Calculated properties

When CdGaAlS₄ (space group I4̄) is calculated with hybrid DFT (HSE06), the calculated energy gap is 3.62 eV.

We ran hybrid DFT (HSE06) on MgCdSi₂P₄ (space group I4̄) and found that its calculated energy gap is 2.12 eV.

We ran hybrid DFT (HSE06) on ZnGaPS (space group Pmm2) and found that its calculated energy gap is 1.73 eV.

We ran GW (G0W0 from r2SCAN) on Ag₂CdSiTe₄ (space group I4̄2m) and found that its calculated energy gap is 1.19 eV.

When LaAgZnAs₂ (space group P3m1) is calculated with hybrid DFT (HSE06), the calculated energy gap is 0.79 eV.

When SmNbO4 (space group C2/c) is calculated with hybrid DFT (HSE06) (remark: 4f levels left out), the calculated energy gap is 5.25 eV. Experimentally, SmNbO4 (C2/c) has a band gap of 4.95 eV (monoclinic fergusonite, powder, UV-vis diffuse reflectance).

We ran DFT (r2SCAN) on hexagonal barium monoaluminate (space group P6₃) and found that its calculated energy gap is 4.76 eV. When it is measured, the optical gap is 6.5 eV (roughly, at 10 K, by ultraviolet excitation spectroscopy, on a powder).

When lithium aluminum diselenide (space group Pna2₁) is calculated with hybrid DFT (HSE06), the calculated energy gap is 4.22 eV. When it is measured, the band gap is 3.6 eV (powder, optical band gap).

We ran DFT (r2SCAN) on molybdenum (space group Im3̄m) and found that its calculated energy gap is 0.00 eV. Measurements on it find a band gap of 0 eV (a metal, no gap).

When Ca₂Mg(BO₃)₂ (space group C2/m) is calculated with hybrid DFT (HSE06), the calculated energy gap is 6.26 eV.

When In₂Ti₂O₇ (space group C2/m) is calculated with hybrid DFT (HSE06), the calculated energy gap is 4.86 eV.

We ran DFT (r2SCAN) on MoIrSi (space group Pnma) and found that its calculated energy gap is 0.00 eV.

When Rb₃BS₃ (space group P2₁/c) is calculated with hybrid DFT (HSE06), the calculated energy gap is 3.67 eV.

We ran hybrid DFT (HSE06) on BaMgFe₄O₇ (space group Cc) and found that its calculated energy gap is 2.17 eV.

When Al(IO3)3 (space group P63) is calculated with hybrid DFT (HSE06), the calculated energy gap is 4.94 eV.

When BaTe₂O₆ (space group Cmcm) is calculated with hybrid DFT (HSE06), the calculated energy gap is 3.37 eV.

We ran hybrid DFT (HSE06) on Ca4Mg3H14 (space group P-62m) and found that its calculated energy gap is 4.22 eV.

We ran hybrid DFT (HSE06) on K2SrCd2O4 (space group C2/m) and found that its calculated energy gap is 2.73 eV.

When boron diselenide (space group P2₁/c) is calculated with HSE06+D3, the calculated energy gap is 2.58 eV.

When Sr3GaN3 (space group P63/m) is calculated with DFT (r2SCAN), the calculated energy gap is 0.89 eV.

We ran hybrid DFT (HSE06) on chalcopyrite copper gallium disulfide and found that its calculated energy gap is 2.20 eV. Experimentally, it has a band gap of 2.4 eV (chalcopyrite, direct).

We ran evGW0 on Rb2Sn2O3 (space group R-3m) and found that its calculated energy gap is 2.59 eV.

When Ga₂Ti₅N₃ (space group R3̄m) is calculated with DFT (r2SCAN), the calculated energy gap is 0.00 eV.

When AlPSe2S2 (space group P222) is calculated with hybrid DFT (HSE06), the calculated energy gap is 2.70 eV.

We ran DFT (r2SCAN) on Ti₆Ge₅ (space group Ibam) and found that its calculated energy gap is 0.00 eV.

When Hg₃AsBr₃ (space group Pnma) is calculated with hybrid DFT (HSE06), the calculated energy gap is 1.64 eV.

We ran hybrid DFT (HSE06) on Ag₄(SO₄)Te (space group P2₁3) and found that its calculated energy gap is 1.82 eV.

When Na₂ZrGe₂O₇ (space group P1̄) is calculated with hybrid DFT (HSE06), the calculated energy gap is 5.65 eV.

We ran hybrid DFT (HSE06) on Sc₄Hf₃O₁₂ (space group P1̄) and found that its calculated energy gap is 6.02 eV.

When CuZn₂AlSe₄ (space group Pmn2₁) is calculated with hybrid DFT (HSE06), the calculated energy gap is 2.34 eV.

We ran hybrid DFT (HSE06) on Tl₂HgSiSe₄ (space group I4̄2m) and found that its calculated energy gap is 1.43 eV.

When TeSe (space group P3₁21) is calculated with hybrid DFT (HSE06), the calculated energy gap is 1.02 eV. When Se0.5Te0.5 (alloy, P3121) is measured, the optical gap is 0.75 eV (approximate, nominal composition, optical absorption).